Calculated properties

With PBE, we obtain for Sc$_2$YLaO$_6$ [No. 6] (at p = 4.5 GPa) a lattice constant a of 5.944 Å, a lattice constant b of 3.610 Å, a lattice constant c of 6.203 Å, a density of 5.169 g/cm³, a mean distance to the nearest neighbour of 2.124 Å and a shortest distance from Sc to its first shell of neighbours of 1.949 Å.
Calculations on ZrHfSrBaO$_6$ [No. 216] (+1% isotropic strain within the (001) plane) with SevenNet-l3i5 (machine-learned potential) yield an energy relative to the unstrained cell of 3.147 meV/atom and a mean in-plane stress, positive in tension of 3.337 GPa.
Calculations on Si$_2$GeSn [No. 160] (-1.5% isotropic strain within the (10$\bar{1}$0) plane) with PET-MAD-S 1.6 (machine-learned potential) yield an energy relative to the unstrained cell of 4.225 meV/atom and a mean in-plane stress, positive in tension of -1.992 GPa.
With HSE06@PBE, we obtain for PbO [Cmce] a calculated band gap of 2.56 eV. Experimentally, PbO (phase not stated) has a band gap of 2.0 eV.
Calculations on In$_2$SnSe$_4$ [No. 119] with r²SCAN yield a density of 5.978 g/cm³, a mean distance to the nearest neighbour of 2.704 Å, a lattice constant a of 5.783 Å, a lattice constant c of 11.04 Å and a mean distance from the In site to its 6 nearest neighbours of 2.823 Å.
With PBE+D3(BJ), we obtain for MoTaS$_2$Se$_2$ [No. 187] (-1% isotropic strain within the (0001) plane) a density of states within about 0.2 eV of the Fermi level of 0.479 states/eV per atom, an energy relative to the unstrained cell of 3.197 meV/atom and a mean in-plane stress, positive in tension of -2.478 GPa.
With PET-OMAD-S (machine-learned potential), we obtain for Al$_2$GaInSbAs$_3$ [No. 6] (at p = 1 GPa) a volume of 25.1 Å³/atom.
With LDA, we obtain for ScGaN2 [P-4m2] (+1.5% uniaxial strain along [100]) a mean electron mass of 0.34 m_e.
Calculations on Na3SbFe2O6 [C2/m] with PBE+U yield a lattice constant a of 5.531 Å, a lattice constant b of 9.508 Å, a lattice constant c of 5.746 Å and a β of the conventional cell of 109.3 °. Measurements on it find a = 5.373, b = 9.298, c = 5.709 Å (298 K, powder X-ray diffraction, on the paper's own axes).
With PBEsol, we obtain for Ni$_2$Pd$_2$SiGe$_3$ [No. 6] (-3% isotropic strain within the (001) plane) a volume of 13.9 Å³/atom.
With PBEsol, we obtain for BiZn$_2$Ni$_2$As [No. 99] a lowest optical phonon at the zone centre (negative if imaginary) of 75.49 cm⁻¹.
With rev-vdW-DF2, we obtain for SnSSe [No. 160] a calculated band gap of 0.38 eV. Experiment gives SnSSe (alloy, P-3m1) a band gap of 1.59 eV (nanostructure, diffuse reflectance).
Calculations on TiSi$_6$C$_7$ [No. 160] with PBEsol yield a volume of 10.7 Å³/atom.
Calculations on AlBAs$_2$ [No. 160] with r²SCAN yield a density of 4.257 g/cm³, a mean distance to the nearest neighbour of 2.185 Å, a lattice constant a of 3.695 Å, a lattice constant c of 18.57 Å and a mean distance from the As site to its first shell of neighbours of 2.247 Å.
Calculations on PdNiGe2 [Pmn21] (-1% uniaxial strain along [001]) with PBE yield a density of states within about 0.2 eV of the Fermi level of 0.299 states/eV per atom.
With PET-OMat-S (machine-learned potential), we obtain for orthorhombic ditungsten carbide (+0.8% uniaxial deformation along [001]) a volume of 12.7 Å³/atom.
With WC, we obtain for rock salt scandium monosulfide [No. 225] a bulk modulus of 115 GPa.
Calculations on NbTaC$_2$ [No. 166] with PBEsol yield a volume of 11.0 Å³/atom.
With PET-OMat-S (machine-learned potential), we obtain for AlAgPtRu [No. 129] a volume of 15.2 Å³/atom.
Calculations on Al$_2$BiLaO$_6$ [No. 44] with MACE-MPA-0 (machine-learned potential) yield a volume of 11.3 Å³/atom.
Calculations on Zr$_2$W$_2$Se$_7$Te [No. 156] with GFN1-xTB (tight binding) (remark: doubtful: it relaxed to a cell whose proportions differ from the given one's by over 8%) yield a density of states within about 0.4 eV of the Fermi level of 0.372 states/eV per atom.
Calculations on zirconium monosilicide (ZrSi) [No. 216] (at p = 12 GPa) with PBEsol yield a mean Fermi velocity of 2.633 10⁵ m/s.
With PET-OMat-S (machine-learned potential), we obtain for hexagonal close-packed osmium a shear modulus (Hill average) of 240.7 GPa, a Young's modulus (Hill average) of 597.2 GPa, an elastic constant C11 of 686.4 GPa, an elastic constant C12 of 220.7 GPa, an elastic constant C13 of 213.1 GPa and an elastic constant C33 of 792.6 GPa. Experimentally, it has a shear modulus of 275.2 GPa (single crystal, Hill average of measured single-crystal constants), a Young's modulus of 675.2 GPa (single crystal, Hill average of measured single-crystal constants), a C11 of 749.5 GPa (single crystal, 300 K), a C12 of 229.9 GPa (single crystal, 300 K), a C13 of 217.8 GPa (single crystal, 300 K) and a C33 of 819.9 GPa (single crystal, 300 K).
With PBEsol, we obtain for orthorhombic indium monosulfide (+4.5% [100]/[001] shear strain) an energy relative to the unstrained cell of 2.976 meV/atom and a shear stress of 0.915 GPa.